DFT-PBE run on sodium magnesium arsenide NaMgAs [P4/nmm], under uniaxial strain of +1.5% in the [001] direction finished: strain-induced change in total energy = 0.757 meV atom⁻¹, uniaxial tensile stress (negative in compression) = 0.794 GPa
SevenNet-0 (machine-learned potential) run on intermetallic ThNi2 [Fd-3m] finished: polycrystalline P-wave velocity = 3.437 km/s, v_t (polycrystal) = 0.941 km/s, θ_D^el = 126.0 K
DFT-PBE run on aluminum indium oxide AlInO3 [P63/mmc] (remark: without LO-TO splitting) finished: top zone-centre optical mode = 736 cm-1
DFT-PBE run on Co3S4 [Fd-3m] finished: lattice parameter a = 9.288 Å, volumetric mass density = 5.058 g/cm3, mean nearest-neighbor separation = 2.164 Å, smallest first-neighbour distance of sulfur = 2.127 Å, largest S–ligand distance in the first coordination shell = 2.257 Å [experimental value: a = 9.435 Å (D7_2), density 4.877 g/cm³ (linnaeite, 298 K, X-ray cell volume)]
HSEsol run on zirconium selenide ZrSe2, sheet finished: calculated E_g = 1.13 eV
DFT (LDA) run on platinum tin silicide Pt5SnSi [P4/mmm] finished: volumetric mass density = 17.14 g/cm3, mean nearest-neighbor separation = 2.540 Å, lattice parameter a = 3.948 Å, c-axis lattice parameter = 6.977 Å, ⟨d_NN⟩ (Sn site, 12-fold coordination) = 2.831 Å
PET-MAD-S 1.6 (machine-learned potential) run on BaPd2PGe [P4mm] (remark: without LO-TO splitting) finished: top zone-centre optical mode = 229 cm-1
DFT-PBEsol run on Ni2Cu3 [I4/mmm], +3% uniaxial strain along [110] finished: strain-induced change in total energy = 3.468 meV atom⁻¹, uniaxial tensile stress (negative in compression) = 3.610 GPa
DFT-HSE06 run on FeGaO2Br2, sheet, on the lattice of FeGaO2Cl2 finished: largest local spin magnetic moment μ_spin = 4.086 μB
DFT-PBE run on intermetallic RePt2Ni [P4/mmm], with the lattice vectors of FePt2Ni finished: average DOS within approximately ±0.2 eV of the Fermi level = 1.376 states/eV per atom, largest local spin magnetic moment μ_spin = 0.000 μB
DFT (LDA) run on tin antimonide SnSb7 [R3m] finished: volume per atom = 29.2 Å³ per atom
DFT-r2SCAN run on CoAs [P63/mmc] finished: volume per atom = 13.4 Å³ per atom [experimental value: CoAs (Cmcm): volume 13.43 Å³/atom (diffraction)]
DFT-PBE run on barium aluminum lead oxide BaAl2PbO6 [R32] finished: volumetric mass density = 7.020 g/cm3, mean nearest-neighbor separation = 2.044 Å, lattice parameter a = 5.460 Å, c-axis lattice parameter = 13.59 Å, ⟨d_NN⟩ (Pb site, 3-fold coordination) = 2.222 Å
AM05 run on CoPt3SiGe3 [Pm] finished: average DOS within approximately ±0.2 eV of the Fermi level = 0.312 states/eV per atom
PBE+D3(BJ) run on W3PtS2Se6 [P3m1] finished: E_form = -0.46 eV/atom
DFT-PBE run on iridium palladium silicide IrPd3Si4 [Pm] finished: E_form = -0.58 eV/atom
DFT-PBE run on ZrNF [F-43m] (remark: without LO-TO splitting) finished: top zone-centre optical mode = 503 cm-1
MACE-MPA-0 (machine-learned potential) run on zinc tin oxide ZnSnO2 [P21/m] (remark: doubtful: it includes the strain energy of another functional's geometry) finished: E_form = -1.32 eV/atom
SevenNet-l3i5 (machine-learned potential) run on Hf2ZrGeO8 [Pm] finished: E_form = -2.90 eV/atom
revPBE+D3 run on magnesium silver phosphide MgAgP [Pnma] finished: lowest zone-centre optic mode frequency (negative when imaginary) = 17.67 cm-1
SevenNet-0 (machine-learned potential) run on lead zirconium titanium oxide Pb3ZrTi2O9 [P4mm], ε_biax = -1.2% in the (100) plane finished: strain-induced change in total energy = 1.536 meV atom⁻¹, mean in-plane stress (negative in compression) = -1.492 GPa
PET-OMat-S (machine-learned potential) run on calcium cobalt oxide CaCo2O4 [Cmcm] finished: volume per atom = 10.7 Å³ per atom
DFT-HSE06 run on GeSe, sheet, uniaxial strain ε_xx = +1.5%, x ∥ shortest lattice vector finished: calculated E_g = 1.27 eV
DFT-PBE run on 3R-MoSSe [R3m] (remark: doubtful: it includes the strain energy of another functional's geometry) finished: E_form = -0.75 eV/atom